First-principles data

We ran EAM (force field) on NiFe [P4/nmm, no. 129] (remark: doubtful: it relaxed to a cell whose proportions differ from the given one's by over 8%) and found that its mean atomic volume is 10.7 Å³/atom. In experiments on NiFe (P4/mmm), the volume is 11.49 Å³/atom (diffraction).
We ran DFT (PBEsol) on MgZnO2 [P4/mmm] and found that its mean atomic volume is 9.5 Å³/atom.
We ran MACE-MPA-0 (machine-learned potential) on ordered Al0.5In0.5P [P-4m2, no. 115] and found that its mean atomic volume is 23.5 Å³/atom.
We ran revPBE on Na2VBiO6 [R3] and found that its mean atomic volume is 14.1 Å³/atom.
We ran DFT (PBEsol) on CrPd3Co2O6 [C2/m, no. 12] and found that its mean atomic volume is 10.3 Å³/atom.
When SnPb2SeTe2 [P-3m1, no. 164] is calculated with DFT (PBEsol), the mean atomic volume is 30.8 Å³/atom.
When CdCl2-type NiCl2 [R-3m] is calculated with DFT (LDA), the mean atomic volume is 18.0 Å³/atom. Measurements on NiCl2 (R-3m) find a volume of 20.31 Å³/atom (diffraction).
We ran PET-OMAD-S (machine-learned potential) on ordered Zr0.5Ti0.5GeSi [F222, no. 22] and found that its mean atomic volume is 15.9 Å³/atom.
When SeS3 [Im-3m, no. 229] is calculated with PBEsol+D3(BJ), the mean atomic volume is 17.2 Å³/atom.
We ran PET-OMat-S (machine-learned potential) on MgNiTe4 [P21/c, no. 14] and found that its mean atomic volume is 25.9 Å³/atom.
We ran DFT (PBEsol) on pyrite-type palladium diselenide and found that its mean atomic volume is 19.4 Å³/atom. In experiments on PdSe2 (Pbca), the volume is 21.20 Å³/atom (diffraction).
We ran DFT (PBEsol) on Sr2TiNbO6 [I4/m, no. 87] and found that its mean atomic volume is 12.3 Å³/atom.
When zirconium diphosphide (ZrP2) [Pnma, no. 62] is calculated with SevenNet-l3i5 (machine-learned potential), the mean atomic volume is 16.9 Å³/atom. Experiment gives it a volume of 16.69 Å³/atom (diffraction).
We ran PET-OMat-S (machine-learned potential) on Hf4Al2CN [P-3m1, no. 164] and found that its mean atomic volume is 16.3 Å³/atom.
We ran DFT (PBEsol) on InGa2As3 [I-4m2, no. 119] and found that its mean atomic volume is 24.4 Å³/atom.
When ordered Al0.375Ga0.625Te0.25Se0.375S0.375 [P3m1, no. 156] is calculated with PET-OMat-S+D3(BJ) (machine-learned potential), the mean atomic volume is 24.5 Å³/atom.